DFT results

| Compound | Space group | Case | Theory | Remark | Result | observed |
|---|---|---|---|---|---|---|
| rock-salt MgO | - | - | r2SCAN+rVV10 | - | crystal density 3.63 g/cm^3; energy above the lowest-energy combination of other phases -1578 meV atom⁻¹; cohesion energy 5.36 eV per atom | density = 3.58 g/cm³ (Irtran 5), cohesive energy = 239 kcal/mol (six-coordinate structure) |
| TiCrB | P-62m | - | r2SCAN meta-GGA | - | modulus of rigidity (G) 163 GPa; Young's modulus E 383 GPa | - |
| Y3Co5 | Cmcm | - | DFT (PBE) | - | V/N 16.8 Å3/atom | - |
| LiSr2H4 | I4/mmm | - | r2SCAN meta-GGA | - | enthalpy of formation -0.47 eV per atom | - |
| ordered Ba0.5Sr0.5O | P63/mmc | - | r2SCAN meta-GGA | - | lowest direct bandgap of the r²SCAN bands used as model input 3.43 eV | - |
| Ca2YNbO6 | P21/c | - | r2SCANh | - | computed electronic band gap 4.86 eV | - |
| Re2B3 | R-3m | - | DFT (PBE) | - | computed electronic band gap 0.00 eV | - |
| TlVWO6 | Ima2 | temperature: 1200 | PET-MAD corrected by r2SCAN | - | mean linear thermal expansion coefficient from 300 to 1200 K by molecular dynamics with a DFT-corrected potential 8.2 ppm/K; magnitude of the average coefficient of linear thermal expansion between 300 and 1200 K 8.2 ppm/K | - |
| K2PdBr4 | P4/mmm | - | r2SCAN meta-GGA | - | enthalpy of formation -1.35 eV per atom | formation enthalpy = -908.8 kJ/mol, or -1.346 eV/atom |
| Ta5Si3B | P63/mcm | - | DFT (PBE) | - | enthalpy of formation -0.64 eV per atom | - |
| CaNiO3 | P63mc | - | r2SCAN meta-GGA | - | net spin moment 0.00 μ_B/atom | - |
| Sc5Ga3 | P63/mcm | - | r2SCAN meta-GGA | - | computed electronic band gap 0.00 eV | - |
| LaTiO2N | I212121 | - | r2SCAN meta-GGA | - | V/N 12.3 Å3/atom | - |
| cubic LaOF | F-43m | - | r2SCAN meta-GGA | - | crystal density 6.53 g/cm^3; energy above the lowest-energy combination of other phases 586 meV atom⁻¹; cohesion energy 6.12 eV per atom | LaOF (phase not stated): density = 6.02 g/cm³ |
| KOs2O6 | P63/mmc | - | DFT (PBE) | - | crystal density 6.57 g/cm^3; energy above the lowest-energy combination of other phases 83 meV atom⁻¹; cohesion energy 5.20 eV per atom; total density of states (TDOS) at E_F 0.42 per eV per atom | - |
| CrOCl | Pmmn | - | r2SCAN+U+rVV10 fit to orders | - | spin-wave bandwidth (total-energy mapping method) 37 meV; Weiss constant from a fit to ordered spin states 127 K | Curie-Weiss temperature = 19.2 K (from the magnetic susceptibility, on a single crystal) |
| BeCr12GeO21 | R3 | - | r2SCAN+U | the magnetic order is undecided | max. atomic moment 2.41 μ_B; saturation magnetisation μ_0M_s 0.31 T; energy advantage of parallel spin alignment over the best alternative arrangement -42 meV per magnetic atom | - |
| La2Pd3P4 | P-4m2 | - | r2SCAN meta-GGA | - | net spin moment 0.00 μ_B/atom | - |
| Fe2ScOsO8 | Cmmm | - | r2SCAN+U | - | max. atomic moment 3.86 μ_B; saturation magnetisation μ_0M_s 0.00 T; energy advantage of parallel spin alignment over the best alternative arrangement -30 meV per magnetic atom | - |
| Cs3(N3)Se | P-421m | - | r2SCAN meta-GGA | - | enthalpy of formation -0.64 eV per atom | - |
| ordered IrSeBr0.5Cl0.5 | Pmm2 | - | r2SCAN+rVV10 | - | computed electronic band gap 0.00 eV | - |
| LiCaN | Pnma | start: HSE06 | GW (G0W0@HSE06) | - | computed electronic band gap 2.91 eV | - |
| Tm5CuBi2 | I4/mcm | - | the learned potential PET-OMat, at its own relaxed structure and not DFT's | - | MLIP-relaxed volume 26.83 Å3/atom; formation energy from a machine learning potential at its own optimized geometries -0.432 eV per atom; ML-potential decomposition energy (negative if stable, all structures relaxed with the same potential) 36 meV atom⁻¹ | - |
| YFe2Co3 | Cmmm | - | r2SCAN meta-GGA | - | V/N 14.3 Å3/atom | - |